At the PBE level, tetragonal NbCu2Ir in P4/mmm, No. 123 shows a volume per atom of 14.2 A^3/atom.
At the PBE level, fluorite-type NiSi2 (+4.5% shear strain between [001] and [110]) shows a wavenumber of the lowest-lying optical phonon at the Brillouin zone centre (negative if imaginary) of 278.1 1/cm.
In the lab, AlP (F-43m) shows a smallest direct gap of 3.62 eV (zincblende, 298 K). At the GW (G0W0 from LDA) level, zinc-blende AlP in F-43m shows a theoretical minimum direct band gap of 4.010 eV.
At the LDA level, tetragonal NaZnAs in P4/nmm, No. 129 shows a volume per atom of 19.0 A^3/atom.
At the PBEsol level, cubic Na4H3Cl in Pm-3m, No. 221 shows a volume per atom of 17.2 A^3/atom.
In the lab, KLiSe (P4/nmm) shows a volume of 24.62 Å³/atom (diffraction). According to PET-MAD-S 1.6 (machine-learned potential), tetragonal KLiSe in P4/nmm, No. 129 has a volume per atom of 24.4 A^3/atom.
According to RPBE, rock-salt BaS (-0.75% biaxial strain in the (111) plane) has an electron effective mass of 0.46 m0.
According to PBEsol, antifluorite Li2Se in Fm-3m (+1% biaxial strain in the (001) plane) has an electron effective mass of 0.38 m0.
As measured, unstrained GaP (zincblende, F-43m) has a smallest direct gap of 2.78 eV (300 K, at zone centre). At the rSCAN level, GaP (+1.5% biaxial strain in the (001) plane, other dimensions held) shows a theoretical minimum direct band gap of 1.927 eV.
According to PBE, alpha-Sn in Fd-3m (-1.5% biaxial strain in the (001) plane) has a DOS near EF (about ±0.2 eV) of 0.082 states/eV per atom, an energy relative to the unstrained structure of 2.717 meV/atom and a ⟨σ∥⟩ (tension positive) of -0.825 GPa.
Experimentally, unstrained Ti (P63/mmc) has a plasma energy of 2.52 eV (Drude fit by eye to infrared optical constants). According to PW91, alpha-Ti in P63/mmc (+3% biaxial strain in the (0001) plane, other dimensions held) has a DOS near EF (about ±0.2 eV) of 1.167 states/eV per atom, an average band velocity magnitude at EF of 2.577 10⁵ m/s, an intraband plasma frequency ωp (isotropic average) of 3.756 eV, an intraband plasma frequency ωp (E ∥ ab) of 3.813 eV, an ωp ∥ c of 3.639 eV and a (ρλ)_avg over directions of 11.84 10⁻¹⁶ Ω m².
According to LDA, NaCl-type ScSb (at 6 GPa) has a DOS near EF (about ±0.2 eV) of 0.181 states/eV per atom and an average band velocity magnitude at EF of 7.424 10⁵ m/s.
According to PBEsol, trigonal ordered In0.5Ga0.5P in P3m1, No. 156 has a Debye temperature derived from elastic moduli of 345.4 K.
As measured, Cr (Im-3m) has a C44 of 100.8 GPa (single crystal, 300 K), a Poisson's ratio of 0.21 (polycrystal, 295 K), a longitudinal speed of sound of 6608 m/s (293 K), a transverse speed of sound of 4.03 km/s (isotropic) and a Debye temperature of 610 K. According to LDA, bcc Cr has a C44 of 104.1 GPa, a Poisson's ratio (Voigt–Reuss–Hill average) of 0.305, an aggregate compressional wave velocity VP of 7.766 km s⁻¹, a S-wave velocity of the polycrystalline material of 4.110 km s⁻¹ and a Debye temperature derived from elastic moduli of 617.6 K.
In experiments on InP (F-43m), the Poisson's ratio is 0.36, the longitudinal speed of sound is 5.16 km/s and the transverse speed of sound is 3.08 km/s. In experiments on InP (cubic, F-43m), the Knoop hardness is 430 kgf/mm². According to PBEsol, wurtzite InP has a C33 of 129.3 GPa, a C44 of 26.33 GPa, a Poisson's ratio (Voigt–Reuss–Hill average) of 0.295, an empirically predicted hardness HV of 4.768 GPa, an aggregate compressional wave velocity VP of 4.772 km s⁻¹ and a S-wave velocity of the polycrystalline material of 2.575 km s⁻¹.
In experiments on unstrained AuIn2 (Fm-3m), the resistivity is 8 μΩ cm (295 K, quoted from Jan et al.) and the resistivity is 6.3 μΩ cm (273 K). According to r2SCAN, cubic AuIn2 in Fm-3m, No. 225 (-1% biaxial strain in the (001) plane) has a phonon-limited basal-plane resistivity at room temperature of 7.637 μΩ cm, a phonon-limited resistivity along the c axis at room temperature of 7.271 μΩ cm, a total EPC strength λ of 0.397 and an electron mean free path at room temperature of 15.76 nm.
In the lab, Si (diamond type, Fd-3m) shows a Debye temperature of 625 K. At the r2SCAN level, Si-II shows a Debye temperature derived from elastic moduli of 583.2 K.
According to RPBE, orthorhombic W2IrCu in Pmm2, No. 25 (remark: doubtful: it includes the strain energy of another functional's geometry) has a formation energy of 0.05 eV atom⁻¹.
When unstrained ZnO (hexagonal (C6v), P63mc) is measured, the electron mass is 0.28 m_e (single crystal). According to AM05, ZnO (+1% biaxial strain in the (0001) plane) has an electron effective mass of 0.15 m0.
According to PBEsol+SOC, B2 TiRu in Pm-3m has a DOS near EF (about ±0.2 eV) of 0.264 states/eV per atom and an average band velocity magnitude at EF of 6.587 10⁵ m/s.
According to PBE, tetragonal Li2CaGeO4 in I-42m, No. 121 (+1.5% biaxial strain in the (001) plane) has a theoretical minimum direct band gap of 4.121 eV.
According to TASK, LiNCO in R3m has an electron effective mass of 2.07 m0.
At the WC level, tetragonal ordered Ta0.5Nb0.5C in P4/mmm, No. 123 shows a volume per atom of 11.0 A^3/atom.
According to PBE, D022 TiAl3 in I4/mmm, No. 139 has a volume per atom of 15.9 A^3/atom.